First-principles data

At the r2SCAN level, the (001) facet of Re-Rh compound ReRh (space group Pmma) shows a vacuum work function of 4.9 eV.
According to optB86b-vdW, TlPb2O2Cl3 (space group C2/m) has an enthalpy of formation of -1.2 eV per atom.
At the r2SCAN level, cubic BaFeO3 (space group Pm-3m) shows an atomic volume of 12 Å³/atom. Experimentally, BaFeO3 (R3m) has a volume of 13.08 Å³/atom (293 K, diffraction).
At the r2SCAN level, Si3O5(O2) (space group P1) shows an atomic volume of 13 Å³/atom.
According to r²SCAN+rVV10, the gold niobium selenide Au3NbSe4 (space group P-43m) has a calculated density of 7.69 g/cc, a ΔE vs. competing phases of 106 meV per atom and a cohesive energy (E_coh) of 3.95 eV per atom.
At the r²SCAN+rVV10 level, the (010) surface of VW (space group Cmmm) shows a surface energy γ of 3.5 J m-2.
At the derived from a search for surface states (r²SCAN) level, Rb2Pd(NO2)2Cl2 (space group Cmce) shows a surface-to-bulk band gap ratio (semilocal DFT) of 95 %.
According to r²SCAN+rVV10, the lead copper oxide PbCu2O2 (space group C2/c) has a net spin moment of 0.0 μB per atom.
According to r2SCAN, the Ni-Be compound Ni5Be (space group Cmmm) has a net spin moment of 0.4 μB per atom.
According to r2SCAN, Ni2ZrAl (space group Fm-3m) has an atomic volume of 14 Å³/atom.
According to HSE06+D3, ScInP2S6 (space group P-3) has a computed E_g^dir of 2.58 eV, a calculated density of 3.05 g/cc and a ΔE vs. competing phases of 143 meV per atom.
At the vdW-DF-cx level, calcite-type indium orthoborate shows an atomic volume of 11 Å³/atom. When InBO3 (R-3c) is measured, the volume is 10.36 Å³/atom (296 K, diffraction).
At the r2SCAN level, the barium gadolinium oxide Ba3Gd4O9 (space group R3) shows an enthalpy of formation of -3.4 eV per atom.
At the r²SCAN+rVV10 level, the chromium zirconium oxide CrZrO5 (space group P4/n) shows a net spin moment of 0.0 μB per atom.
According to PBE-D3, MOF-74(Mg) with 1 out of 6 Mg atoms replaced by Ni and N on the aromatic rings has a PH3 binding energy (BE) of 94.4 kJ/mol, a calculated density of 0.981 g/cc, a D_i of 11.2 angstrom and a limiting pore aperture of 10 angstrom.
According to GW (G0W0@r²SCAN), HgAs2O6 (space group P-31m) (start: r²SCAN) has a computed VBM–CBM gap of 3.1 eV.